Simulation summary

GGA-PBEsol predicts that UPdZn4 (F-43m, no. 216) has a volume of 16.3 Å³ per atom. HSE gives Ba4SnCl10 (I4/m) a volume of 31.8 Å³ per atom. GGA-PBEsol predicts that SnZnGe2O6 (R3, no. 146) (R3 ordered phase, 42% dissimilar pairs) has a volume of 13.9 Å³ per atom. optPBE-vdW gives Y2NiAl4Ge2 (I4/mmm) a volume of 18.7 Å³ per atom. GGA-PBEsol predicts that NbIrAgAl (P4_2/mmc, no. 131) has a volume of 15.7 Å³ per atom. PET-OMat-S (machine-learned potential) predicts that Nb4Al3 (I4/mmm) (-1.5% biaxial strain in the (001) plane) has a volume of 17.4 Å³ per atom. Measurements on C7H3ClN2O2 (P-1) find a volume of 12.91 Å³/atom (294 K, diffraction). r2SCAN+D3(BJ) predicts that C7H3ClN2O2 (P-1) has a volume of 12.2 Å³ per atom. r2SCAN+SOC gives CaInSi (P6_3/mmc, no. 194) (under 2 GPa pressure) a volume of 22.1 Å³ per atom. r²SCAN gives VTi5ZrN7 (R3m) a volume of 9.7 Å³ per atom. r2SCAN+D3(BJ) predicts that PSF3 (Pmn2_1, no. 31) (under 6 GPa pressure) has a volume of 13.9 Å³ per atom. BEEF-vdW gives NiAl2Se4 (C2/m, no. 12) (remark: not the ground state; doubtful) a volume of 19.7 Å³ per atom. LDA predicts that FeSi (Pm-3m, no. 221) (ε_biax = +1.5% in the (111) plane) has a volume of 10.2 Å³ per atom. Measurements on unstrained ZnSnAs2 (I-42d) find a volume of 25.04 Å³/atom (diffraction). PET-OMat-S (machine-learned potential) predicts that chalcopyrite ZnSnAs2 (ε_biax = -1.5% in the (001) plane) has a volume of 25.9 Å³ per atom. MACE-MPA-0 (machine-learned potential) gives Sc4SbS3 (I4/mmm, no. 139) a volume of 19.8 Å³ per atom. Measurements on unstrained Ag5SbS4 (Cmc21) find a volume of 20.80 Å³/atom (diffraction). SOGGA gives Ag5SbS4 (C2/m) (-2% uniaxial strain along [100]) a volume of 18.8 Å³ per atom. OFR2 predicts that Ta6Mo (I4/mmm, no. 139) (under 1.5 GPa pressure) has a volume of 17.3 Å³ per atom. PET-OMat-S (machine-learned potential) gives ordered BaPd2As1.5Sb0.5 (P-4m2, no. 115) a volume of 22.5 Å³ per atom. r2SCAN+rVV10 gives VReSe4 (Cm, no. 8) (under 2 GPa pressure) a volume of 19.5 Å³ per atom. r2SCAN+rVV10 gives NbS2 (R-3m, no. 166) (uniaxially strained by -2% along [11-20]) a volume of 19.8 Å³ per atom. r²SCAN gives PtCoGeSi (Pm, no. 6) a volume of 13.9 Å³ per atom. r²SCAN gives TaNb11 (Immm, no. 71) a volume of 18.0 Å³ per atom. GGA-PBEsol predicts that La5Sn3 (P6_3/mcm, no. 193) has a volume of 32.8 Å³ per atom. PET-OMat-S (machine-learned potential) predicts that CrOF2 (C2/c, no. 15) has a volume of 12.8 Å³ per atom. PET-MAD-S 1.6 (machine-learned potential) gives Cu5Si (C2/m, no. 12) a volume of 11.6 Å³ per atom.